Computed values

## ordered Ba0.5Sr0.5ZrO3 [Amm2]
PBEsol results
density: 5.807 g/cc
average nearest-neighbor distance ⟨dNN⟩: 2.208 angstrom
length of lattice vector a: 8.309 angstrom
b lattice parameter: 5.878 angstrom
c-axis lattice parameter: 5.895 angstrom
shortest interatomic distance involving Zr: 2.058 angstrom

## InB5N5P [Amm2]
PBE+D3(BJ) results
density: 3.405 g/cc
average nearest-neighbor distance ⟨dNN⟩: 1.524 angstrom
length of lattice vector a: 6.460 angstrom
b lattice parameter: 2.714 angstrom
c-axis lattice parameter: 15.01 angstrom
⟨d⟩ from the In site to its 3 NNs: 1.968 angstrom

## AgScTe2 [I-42d], 1 GPa
PBE results
density: 5.023 g/cc
average nearest-neighbor distance ⟨dNN⟩: 2.795 angstrom
shortest interatomic distance involving Ag: 2.805 angstrom

## ordered Mg0.5CdHg0.5CuO3 [Cm]
PBEsol results
density: 6.804 g/cc
average nearest-neighbor distance ⟨dNN⟩: 2.034 angstrom
length of lattice vector a: 12.74 angstrom
b lattice parameter: 3.474 angstrom
c-axis lattice parameter: 7.651 angstrom
conventional unit-cell parameter β: 104.0 °

## Li4Rh2HgPb [R3m]
PBEsol results
density: 8.586 g/cc
average nearest-neighbor distance ⟨dNN⟩: 2.668 angstrom
length of lattice vector a: 4.441 angstrom
c-axis lattice parameter: 21.79 angstrom
⟨d⟩ from the Hg site to its 8 NNs: 2.709 angstrom

## FeRhPdNi [Pmmm]
PBEsol results
density: 10.58 g/cc
average nearest-neighbor distance ⟨dNN⟩: 2.583 angstrom
length of lattice vector a: 3.578 angstrom
b lattice parameter: 3.726 angstrom
c-axis lattice parameter: 3.813 angstrom
⟨d⟩ from the Rh site to its 12 NNs: 2.621 angstrom

## Ge2STe [P4/mmm]
PBE results
density: 5.284 g/cc
average nearest-neighbor distance ⟨dNN⟩: 2.883 angstrom
length of lattice vector a: 4.077 angstrom
c-axis lattice parameter: 5.766 angstrom
⟨d⟩ from the Ge site to its 6 NNs: 2.883 angstrom

## Heusler Co2MnSb [Fm-3m]
PBEsol results
density: 9.379 g/cc
average nearest-neighbor distance ⟨dNN⟩: 2.568 angstrom
length of lattice vector a: 5.931 angstrom
⟨d⟩ from the Sb site to its 8 NNs: 2.568 angstrom

## AgLiBeS2 [I-4m2]
PBEsol results
density: 4.177 g/cc
average nearest-neighbor distance ⟨dNN⟩: 2.365 angstrom
length of lattice vector a: 3.560 angstrom
c-axis lattice parameter: 11.79 angstrom
⟨d⟩ from the Be site to its 8 NNs: 2.361 angstrom

## ordered Hf0.5Ti0.5SiO4 [I-4m2]
PBE results
density: 5.390 g/cc
average nearest-neighbor distance ⟨dNN⟩: 1.710 angstrom
length of lattice vector a: 6.514 angstrom
c-axis lattice parameter: 5.962 angstrom
⟨d⟩ from the Ti site to its 8 NNs: 2.138 angstrom

## ordered Zr0.5Ti0.5Si [Pmmn]
PBEsol results
density: 5.008 g/cc
average nearest-neighbor distance ⟨dNN⟩: 2.604 angstrom
length of lattice vector a: 3.669 angstrom
b lattice parameter: 7.447 angstrom
c-axis lattice parameter: 4.740 angstrom
⟨d⟩ from the Si site to its 8 NNs: 2.663 angstrom

## MgGe3O4 [I4mm]
rev-vdW-DF2 results
density: 4.377 g/cc
average nearest-neighbor distance ⟨dNN⟩: 2.018 angstrom
length of lattice vector a: 5.199 angstrom
c-axis lattice parameter: 8.595 angstrom
⟨d⟩ from the Ge site to its 4 NNs: 2.076 angstrom

## InB5N4As2 [Cm]
rev-vdW-DF2 results
remark: doubtful: the cell's symmetry or starting geometry may have kept it from a lower structure
density: 3.779 g/cc
average nearest-neighbor distance ⟨dNN⟩: 1.619 angstrom
length of lattice vector a: 15.29 angstrom
b lattice parameter: 2.888 angstrom
c-axis lattice parameter: 9.521 angstrom
conventional unit-cell parameter β: 128.4 °

## Pb2GeSTe2 [P3m1]
PBEsol results
density: 7.589 g/cc
average nearest-neighbor distance ⟨dNN⟩: 2.958 angstrom
length of lattice vector a: 4.283 angstrom
c-axis lattice parameter: 10.67 angstrom
average first-shell bond length around the Pb site: 3.091 angstrom

## MgCd2Se3 [P3m1]
PBE results
density: 4.662 g/cc
average nearest-neighbor distance ⟨dNN⟩: 2.641 angstrom
length of lattice vector a: 4.341 angstrom
c-axis lattice parameter: 10.61 angstrom
⟨d⟩ from the Se site to its 4 NNs: 2.657 angstrom

## LaIr3Si2 [P6/mmm]
PBEsol results
density: 12.91 g/cc
average nearest-neighbor distance ⟨dNN⟩: 2.573 angstrom
length of lattice vector a: 5.592 angstrom
c-axis lattice parameter: 3.665 angstrom
⟨d⟩ from the Si site to its 6 NNs: 2.442 angstrom

## HfZr2S6 [Immm]
LDA results
density: 5.302 g/cc
average nearest-neighbor distance ⟨dNN⟩: 2.645 angstrom
length of lattice vector a: 4.345 angstrom
b lattice parameter: 6.133 angstrom
c-axis lattice parameter: 13.01 angstrom
⟨d⟩ from the S site to its 4 NNs: 2.657 angstrom

## HfZr2SiO8 [C222]
r²SCAN results
density: 5.663 g/cc
average nearest-neighbor distance ⟨dNN⟩: 1.913 angstrom
length of lattice vector a: 5.449 angstrom
b lattice parameter: 10.16 angstrom
c-axis lattice parameter: 5.476 angstrom
⟨d⟩ from the Si site to its 6 NNs: 1.829 angstrom

## M'-yttrium orthotantalate, initial space group Pc
PBEsol results
density: 7.630 g/cc
average nearest-neighbor distance ⟨dNN⟩: 1.978 angstrom
length of lattice vector a: 5.105 angstrom
b lattice parameter: 5.422 angstrom
c-axis lattice parameter: 5.287 angstrom
conventional unit-cell parameter β: 96.73 °
experimental value: a = 5.295, b = 5.46, c = 5.108 Å (M' monoclinic, 300 K, P2/a setting, powder XRD, on the paper's own axes); YTaO4 (M' monoclinic, P2/c): density = 7.55 g/cm³ (lightly doped phosphor)

## tetragonal barium titanium oxide [P4mm]
PBEsol results
density: 6.045 g/cc
average nearest-neighbor distance ⟨dNN⟩: 2.089 angstrom
length of lattice vector a: 3.967 angstrom
⟨d⟩ from the Ba site to its 8 NNs: 2.798 angstrom
experimental value: density = 6.02 g/cm³ (perovskite), a = 3.99, c = 4.03 Å (tetragonal perovskite)

## ordered Hg0.25Zn0.75S [P3m1]
PBEsol results
density: 5.270 g/cc
average nearest-neighbor distance ⟨dNN⟩: 2.344 angstrom
length of lattice vector a: 3.859 angstrom
c-axis lattice parameter: 12.83 angstrom
⟨d⟩ from the Hg site to its 4 NNs: 2.503 angstrom

## cubic RbCdF3 [Pm-3m]
PBEsol results
density: 4.902 g/cc
average nearest-neighbor distance ⟨dNN⟩: 2.393 angstrom
length of lattice vector a: 4.420 angstrom
⟨d⟩ from the Cd site to its 6 NNs: 2.210 angstrom
experimental value: density = 4.971 g/cm³ (perovskite (cubic), 298 K, X-ray), a = 4.398 Å

## CuGe2Sn3O6 [P4mm]
rev-vdW-DF2 results
density: 5.669 g/cc
average nearest-neighbor distance ⟨dNN⟩: 2.118 angstrom
length of lattice vector a: 3.769 angstrom
c-axis lattice parameter: 13.63 angstrom
⟨d⟩ from the Cu site to its 4 NNs: 1.927 angstrom

## NbSn2Se6 [C2/m]
PBE+D3(BJ) results
density: 6.075 g/cc
average nearest-neighbor distance ⟨dNN⟩: 2.647 angstrom
length of lattice vector a: 13.53 angstrom
b lattice parameter: 3.695 angstrom
c-axis lattice parameter: 8.960 angstrom
conventional unit-cell parameter β: 101.0 °